Calculated properties

Ag2 Al2 Ba1 in I4/mmm, neutral Ag monovacancy, 25-site supercell by MS-B86bl -> DOS near E_F (about ±0.4 eV) 0.539 states/eV per atom
ZnSnSb2 in I-42d, V substituting for Sn, 10% V by r²SCAN -> unit-cell parameter a 6.295 angstrom, c 12.59 angstrom, average bond length at the dopant site (4 nearest neighbors) 2.684 angstrom, change in cell volume per atom -1.128 %
Au3 Pd2 Sn2 in C2/m, (100)-oriented surface, 13.8 Å thick by r²SCAN -> calculated E_g 0.00 eV
Nb4 Si3 in I4/mmm by mBEEF -> calculated E_g 0.00 eV
CaMg2Zn9 in C2/m, (100) surface, 12.7 Å film by optB88-vdW (remark: doubtful: it includes the strain energy of another functional's geometry) -> E_surf 1.34 J m-2
KSr2BiO5 in Immm by evGW@r2SCAN -> calculated E_g 3.91 eV
Fe1 In2 Y6 in P-62m, neutral In monovacancy, 27-site supercell by HSE -> DOS near E_F (about ±0.4 eV) 0.645 states/eV per atom, spin polarization around the Fermi energy 11.51 %, total magnetization of the cell 4.787 μ_B, largest local magnetic moment (spin contribution) 2.469 μ_B
Pt2 S1 Se3 Sn1 Te2 in Cm by HSE06+D3(BJ) -> calculated E_g 0.52 eV
Al4 Ni3 Rh1 in P4/mmm, (110)-oriented surface, 6.1 Å thick by HSEsol -> calculated E_g 0.00 eV
Au1 C1 Ir1 Sr2 in P4/mmm, Sr-site Ba, 1 of 12 replaced by MACE-MPA-0 (machine-learned potential) -> substitutional energy 0.26 eV
Ge1 Hf1 O8 Sn2 in P-4m2, O-site Cl (next to 1 Hf and 2 Sn), 1 of 16 replaced by HSE -> calculated max. energy gap near E_F 2.420 eV, calculated gap between the highest occupied and lowest unoccupied levels 0.000 eV
Cs2La2SSe3 in P3m1, As substituting for Se (site 2 of 3), 8.33% As by DFT-LDA -> total magnetization of the cell 1 μ_B, largest local magnetic moment (spin contribution) 0.233 μ_B
C2 Ta2 V1, (11-20)-cut slab, with a thickness of about 9 Å, orientation given in the ordered crystal's own axes by SCAN+rVV10 -> DOS near E_F (about ±0.2 eV) 0.579 states/eV per atom
3R-silver indium oxide, In-site Pd, 1 of 7 replaced by HSE -> calculated max. energy gap near E_F 0.795 eV, total magnetization of the cell 1 μ_B, largest local magnetic moment (spin contribution) 0.586 μ_B [experimental value: undoped AgInO2 (3-layer polytype, R-3m): band gap 2.05 eV (powder, diffuse reflectance)]
Fe1 Pt1 Sc2 in P4/mmm by HSE (remark: doubtful) -> Fermi velocity averaged over the Fermi surface 5.866 10⁵ m/s
Cd3 Pb1 S4 in Pm by HSE -> calculated max. energy gap near E_F 1.667 eV, calculated gap between the highest occupied and lowest unoccupied levels 1.667 eV
ordered InSe₀.₆₂₅S₀.₃₇₅ in Cm by GW (G₀W₀@r2SCAN) -> calculated E_g 1.54 eV
Ag2CuAl2 in R3m by MS1 -> DOS near E_F (about ±0.4 eV) 0.290 states/eV per atom
AlB2-type molybdenum diboride, Mo-site Sb, 1 of 18 replaced by r2SCAN+D3(BJ)+SOC -> DOS near E_F (about ±0.4 eV) 0.448 states/eV per atom
As1 Cu3 S4 in I-42m, As-site Ag, 1 of 4 replaced by r²SCAN -> unit-cell parameter a 5.265 angstrom, c 10.54 angstrom, average bond length at the dopant site (4 nearest neighbors) 2.419 angstrom, change in cell volume per atom 0.785 %
Ba2 Pd1 Sr2 in P4/mmm, neutral H interstitial, 30-site supercell by GGA-PBEsol -> DOS near E_F (about ±0.4 eV) 0.798 states/eV per atom
La1 Rh9 Sc2 in C2/m, (100)-oriented surface, 4.2 Å thick by HSE -> calculated E_g 0.00 eV
C4 O3 Zr8 in C2/m, neutral Zr monovacancy (next to 3 C and 2 O), 30-site supercell by r2SCAN+SOC -> DOS near E_F (about ±0.4 eV) 0.291 states/eV per atom
Ga1 Hf2 N1 in R-3m by PET-MAD-S 1.6 (machine-learned potential) -> ΔE_f -1.20 eV per atom
Br1 Cl4 Cs2 Ge1 I1 in I4mm by r²SCAN -> ΔE_f -1.50 eV per atom
Ga1 Mo1 O4 in I4₁md, (110)-oriented surface, 9.2 Å thick by HSE (remark: doubtful: it includes the strain energy of another functional's geometry) -> E_surf 1.02 J m-2
Bi1 O3 Y1 in Pna2₁ by MACE-MPA-0 (machine-learned potential) -> bulk modulus B_0 83 GPa
KCO₂H in Cmcm, (010)-oriented surface, 10.2 Å thick by r²SCAN -> E_surf 0.32 J m-2
Ge1 In2 S1 in I-42d, (110)-oriented surface, 6.3 Å thick by TASK -> electron affinity χ 3.56 eV
Ba1 Li2 Sb2 Sr1 in P-3m1, (11-20)-oriented surface, 12.1 Å thick by TASK -> electron affinity χ 1.40 eV
Co3 V1 in Pm-3m, vanadium-site Pd, 1 of 8 replaced by optB86b-vdW (remark: doubtful: it includes the strain energy of another functional's geometry) -> substitutional energy 2.46 eV
Au1 La5 Sn2 in Pbam, Sn-site As, 1 of 8 replaced by GGA-PBEsol -> DOS near E_F (about ±0.4 eV) 1.046 states/eV per atom